Calculated properties

Q: What does MACE-MPA-0 (machine-learned potential) give for strontium aluminum niobium oxide (SrAl2NbO6) in P4/mmm (remark: without LO-TO splitting)?
A: The highest zone-center phonon frequency is 832 cm-1.

Q: What does DFT-PBEsol give for barium lanthanum ruthenium oxide (Ba2LaRuO6) in P-1 (+1% uniaxial strain along [100])?
A: The lattice constant a is 6.021 Å, the lattice constant b is 5.967 Å, the lattice constant c is 6.048 Å, the density is 6.621 g/cm³, the mean distance to the nearest neighbour is 2.144 Å and the shortest distance from Ru to its first shell of neighbours is 1.954 Å.

Q: What does DFT-PBEsol give for zirconium hafnium oxide (Zr3HfO8) in P-4m2?
A: The lattice constant a is 3.578 Å, the lattice constant c is 10.33 Å, the density is 7.285 g/cm³, the mean distance to the nearest neighbour is 2.072 Å, the shortest distance from O to its first shell of neighbours is 2.064 Å and the longest distance from O to its first shell of neighbours is 2.075 Å.

Task: estimate the rev-vdW-DF2 result for MgGeO2 in P4mm (at 6 GPa).
Answer: volume 12.3 Å³/atom

Q: What does DFT-PBEsol give for lead cadmium telluride (PbCdTe2) in P3m1?
A: The theoretical band gap is 0.70 eV.

Q: What does WC give for an atomically thin sheet of germanium monosulfide (GeS)?
A: The electron affinity is 3.32 eV.

Q: What does DFT (r2SCAN) give for scandium indium gallium nitride (Sc2InGa3N6) in Cm?
A: The volume is 11.2 Å³/atom.

Q: What does DFT-PBEsol give for Au2ClI5Rb2 in Cm?
A: The volume is 37.4 Å³/atom.

Task: estimate the DFT (r2SCAN) result for WC-type vanadium nitride in P-6m2 (remark: doubtful).
Answer: density of states within about 0.2 eV of the Fermi level 0.121 states/eV per atom

Task: estimate the DFT-PBE result for RbBF4 in P4/mbm.
Answer: formation energy -2.39 eV/atom
Experiment gives RbBF4 (Pnma) a formation enthalpy of -1880 kJ/mol, or -3.247 eV/atom (298.15 K, National Bureau of Standards critical evaluation of thermochemical measurements).

Q: What does PET-MAD-S 1.6 (machine-learned potential) give for SnGeSi2O8 in Pmmm (+3% biaxial strain in the (001) plane)?
A: The volume is 9.8 Å³/atom.

Q: What does DFT-PBE give for potassium lanthanum hafnium oxide (KLaHf2O6) in Pmm2 (remark: doubtful)?
A: The hole mass (harmonic mean over directions) is 2.115 m_e.

Task: estimate the DFT-PBEsol result for silver manganese iron oxide (AgMn3Fe2O8) in R3m (at 3 GPa).
Answer: volume 10.3 Å³/atom

Task: estimate the WC result for cubic perovskite YAlO3 in Pm-3m.
Answer: volume 10.0 Å³/atom
Experiment gives YAlO3 (P63/mmc) a volume of 12.34 Å³/atom (diffraction).

Q: What does MACE-MPA-0 (machine-learned potential) give for FeCo7 in Cmm2?
A: The volume is 11.0 Å³/atom.

Q: What does BLYP give for C4Si2TaTi in P3m1 (+1.6% biaxial strain in the (11-20) plane, other dimensions held)?
A: The theoretical band gap is 0.00 eV.

Q: What does PET-OMat-S (machine-learned potential) give for TaAs in I41md (+1.6% biaxial strain in the (001) plane)?
A: The lowest optical phonon at the zone centre (negative if imaginary) is 120.5 cm⁻¹.

Q: What does DFT-PBE give for indium gallium germanide (In10GaGe) in C2?
A: The formation energy is 0.06 eV/atom.

Task: estimate the PET-OMat-S (machine-learned potential) result for strontium lanthanum nickel sulfide (SrLaNi2S6) in Fm-3m.
Answer: shear modulus (Hill average) 11.82 GPa, Young's modulus (Hill average) 33.86 GPa, elastic constant C11 126.1 GPa, elastic constant C12 62.24 GPa, elastic constant C44 5.16 GPa and Poisson's ratio (Hill average) 0.432

Task: estimate the DFT-PBEsol result for gamma-tungsten trioxide (-1% uniaxial strain along [010]).
Answer: lattice constant a 7.586 Å, lattice constant b 7.423 Å, lattice constant c 7.718 Å, density 7.087 g/cm³, mean distance to the nearest neighbour 1.811 Å and shortest distance from W to its first shell of neighbours 1.786 Å
As measured, WO3 (monoclinic, P21/c) has a = 7.297, b = 7.528, c = 7.68 Å (powder, P21/n setting, XRD Rietveld refinement, on the paper's own axes). As measured, unstrained WO3 (monoclinic, P21/c) has a density of 7.2 g/cm³.

Q: What does DFT-PBEsol give for β-tellurium trioxide?
A: The volume is 11.7 Å³/atom.
Experimentally, it has a volume of 11.35 Å³/atom (diffraction).

Task: estimate the DFT-PBE result for Li2MnFeO4 in P2.
Answer: theoretical band gap 0.00 eV

Q: What does DFT-PBEsol give for gold germanide (Au2Ge) in P6_3/mmc?
A: The volume is 17.8 Å³/atom.

Q: What does PBEsol+D3 give for the Cu-Al-Pb compound Cu6AlPb in Pmm2?
A: The theoretical band gap is 0.00 eV.